Measurements on KBr (Fm-3m) find a volume of 35.94 Å³/atom (diffraction). At the DFT-PBE level, rocksalt KBr shows a V/N of 37.6 Å³ per atom.

In experiments on unstrained YZn (Pm-3m), the volume is 22.56 Å³/atom (diffraction). At the DFT-PBEsol level, CsCl-type YZn (-3% [001] uniaxial strain) shows a V/N of 21.7 Å³ per atom.

In the lab, GeTe (Fm-3m) shows a volume of 27.27 Å³/atom (diffraction). According to MACE-MPA-0 (machine-learned potential), rhombohedral GeTe has a V/N of 28.6 Å³ per atom.

According to DFT-PBE, B19 MoPt ((010) plane strained biaxially by +1.5%) has a V/N of 15.7 Å³ per atom.

In the lab, In (I4/mmm) at ambient pressure shows a volume of 26.02 Å³/atom (diffraction). At the PW91 level, bct In (under 2 GPa pressure) shows a V/N of 26.1 Å³ per atom.

Experiment gives unstrained BPO4 (I-4) a volume of 10.38 Å³/atom (diffraction). According to PBEsol+D3, cristobalite-type BPO4 (I-4) (+1% biaxial strain in the (110) plane) has a V/N of 10.1 Å³ per atom.

According to Stillinger-Weber (force field), Cd3STe2 (I-4m2) has a V/N of 30.7 Å³ per atom.

Experimentally, Li2Se (Fm-3m) has a volume of 18.05 Å³/atom (diffraction). At the PBE+D3(BJ) level, antifluorite Li2Se (Fm-3m) shows a V/N of 16.9 Å³ per atom.